{"compound": "trigonal TiSnSe4", "space_group": "P-3m1", "system": "hafnium substituting for tin, 1 of 8 replaced", "method": "r2SCANh+SOC", "computed largest E_g near the Fermi energy [eV]": 0.360, "computed HOMO-LUMO gap [eV]": 0.360}
{"compound": "Cu2HgSiS4", "space_group": "Pmn21", "system": "Zr substituting for Hg, 1 in 4", "method": "HSE03", "computed largest E_g near the Fermi energy [eV]": 0.861, "computed HOMO-LUMO gap [eV]": 0.861}
{"compound": "tetragonal Cs2TeCl4I2", "space_group": "I4/m", "method": "HISS", "computed largest E_g near the Fermi energy [eV]": 2.506, "computed HOMO-LUMO gap [eV]": 2.506}
{"compound": "ramsdellite TiO2", "space_group": "Pnma", "system": "P substituting for Ti, 1 in 8", "method": "DD-r2SCANH", "computed largest E_g near the Fermi energy [eV]": 2.121, "computed HOMO-LUMO gap [eV]": 1.956, "net spin magnetic moment per cell [Bohr magnetons]": 1, "largest atomic spin magnetic moment [Bohr magnetons]": 0.675, "experiment": "undoped TiO2 (phase not stated): band gap 3.0 eV (bulk)"}
{"compound": "tetragonal Sn3Si5", "space_group": "I-42m", "system": "germanium substituting for tin (site 1 of 2), 1 of 15 replaced", "method": "SCAN+rVV10", "computed largest E_g near the Fermi energy [eV]": 0.721, "computed HOMO-LUMO gap [eV]": 0.721}
{"compound": "shcherbinaite (V2O5)", "method": "HSE", "computed largest E_g near the Fermi energy [eV]": 3.400, "computed HOMO-LUMO gap [eV]": 3.400, "experiment": "band gap 2.1 eV"}
{"compound": "monoclinic Mg2Zn4S3Se3", "space_group": "Pm", "system": "bromine substituting for selenium (site 3 of 3), 1 of 6 replaced", "method": "r²SCAN", "computed largest E_g near the Fermi energy [eV]": 2.361, "computed HOMO-LUMO gap [eV]": 0.000}
{"compound": "CaMgRuH6", "space_group": "F-43m", "system": "Fe substituting for Ru, 1 in 4", "method": "r²SCAN", "computed largest E_g near the Fermi energy [eV]": 2.320, "computed HOMO-LUMO gap [eV]": 2.320}
{"compound": "chalcopyrite MgSiP2", "space_group": "I-42d", "system": "W substituting for Si, 1 in 10", "method": "GW (G₀W₀@PBE)", "computed largest E_g near the Fermi energy [eV]": 1.289, "computed HOMO-LUMO gap [eV]": 0.403, "experiment": "undoped MgSiP2 (chalcopyrite, I-42d): band gap 2.34 eV (UV-vis-NIR transmittance)"}
{"compound": "orthorhombic Ta2O5", "space_group": "Cmmm", "system": "tin substituting for tantalum, 8.33% Sn-doped", "method": "HSE", "computed largest E_g near the Fermi energy [eV]": 3.718, "computed HOMO-LUMO gap [eV]": 0.000, "experiment": "undoped Ta2O5 (phase not stated): band gap 4.2 eV (300 K)"}
{"compound": "orthorhombic WMoSSe3", "space_group": "Pmm2", "method": "DFT-LDA", "computed largest E_g near the Fermi energy [eV]": 0.914, "computed HOMO-LUMO gap [eV]": 0.914}
{"compound": "CdI2-type HfSe2", "system": "sulfur substituting for selenium, 1 of 18 replaced", "method": "MS2", "computed largest E_g near the Fermi energy [eV]": 0.668, "computed HOMO-LUMO gap [eV]": 0.668, "experiment": "undoped HfSe2 (1T octahedral layered, P-3m1): band gap 1.13 eV"}